Q: What does GFN1-xTB (tight binding) give for ordered In<sub>0.5</sub>Ga<sub>0.5</sub>P<sub>0.5</sub>As<sub>0.5</sub> (space group Pmn2<sub>1</sub>)?
A: The atomic volume is 24.4 Å3/atom.

Q: What does GFN1-xTB (tight binding) give for Si<sub>7</sub>C (space group P-43m)?
A: The atomic volume is 18.9 Å3/atom.

Task: estimate the PBEsol result for CuCdSn<sub>2</sub>O<sub>6</sub> (space group R3).
Answer: atomic volume 12.1 Å3/atom

In the lab, GaN (P63mc) shows a volume of 11.52 Å³/atom (diffraction).
Task: estimate the PBE result for zinc blende GaN.
Answer: atomic volume 11.8 Å3/atom

Q: What does PBE give for Rh<sub>2</sub>SbSe<sub>8</sub> (space group P-1)?
A: The atomic volume is 22.8 Å3/atom.

Q: What does PET-OMat-S (machine-learned potential) give for CoAuAl<sub>3</sub> (space group P3m1)?
A: The atomic volume is 15.5 Å3/atom.

Q: What does PET-MAD-S 1.6+D3(BJ) (machine-learned potential) give for ordered Mg<sub>0.75</sub>Zn<sub>0.25</sub>I<sub>2</sub> (space group P-3m1)?
A: The atomic volume is 33.2 Å3/atom.

Q: What does PBE give for In<sub>2</sub>CS (space group R3m)?
A: The atomic volume is 21.4 Å3/atom.